Simulation summary

Calculations on As_P in GaKPH (P3m1, trigonal) (dopant: As, 25%) with HSE06 yield a lattice constant a of 3.959 angstrom, a c of 6.051 angstrom, an average distance from the impurity site to the 3 nearest atoms of 2.471 angstrom and a change in average atomic volume of 1.707 %.
Calculations on the (001) surface of Al2RhLa (Cmcm, orthorhombic) (film thickness 10.9 Å) with r²SCAN+SOC yield a work function Φ of 3.91 eV.
With r²SCAN+rVV10, we obtain for SnNiHf4 (P4/mcc, tetragonal) a calculated E_gap of 0.00 eV.
With HSE06, we obtain for In substituting for Ge (site 1 of 2) in LaGe2TaO8 (I-4) (1 in 4) (remark: doubtful: it includes the strain energy of another functional's geometry) an energy of substitution of 1.45 eV.
Calculations on Hf_La (next to 6 La, 2 Mg and 6 Zn) in Zn3La4Mg (Pmmm, orthorhombic) (1 out of 16) with PBEsol yield a DOS within ~0.4 eV of E_F of 0.929 states/eV per atom.
With PBEsol+DMFT, we obtain for vanadium incorporated on the silicon sublattice in hexagonal YSi2 (1 out of 24) a maximum long-time d-shell magnetic moment in the paramagnetic phase of 2.297 μB and a maximum instantaneous local moment of a d shell of 2.839 μB.
With HSE06, we obtain for the (100) surface of Ti2Te (I4/mmm, tetragonal) (film thickness 8.7 Å) a work function Φ of 3.67 eV.
With HSE12s, we obtain for CsIO3 (Pmn21, orthorhombic) a calculated E_gap of 4.58 eV. Experimentally, CsIO3 (R3m) has a band gap of 4.2 eV (powder).
Calculations on the (100) surface of GaInBSb3 (Imm2, orthorhombic) (film thickness 6.2 Å) with PBEsol yield a work function Φ of 4.63 eV.
Calculations on Pt2SnTaSe8 (Pm, monoclinic) with r2SCAN yield a calculated E_gap of 0.00 eV.
With PBEsol, we obtain for the (010) surface of Co2La3Ge4 (C2/m, monoclinic) (film thickness 4.2 Å) a surface energy of 1.21 J/m².
With r2SCAN, we obtain for Ti substituting for Ga in TlSe-type InGaTe2 (I4/mcm) (1 in 8) a lattice constant a of 8.645 angstrom, a c of 6.685 angstrom, an average distance from the impurity site to the 4 nearest atoms of 2.636 angstrom and a change in average atomic volume of 0.852 %.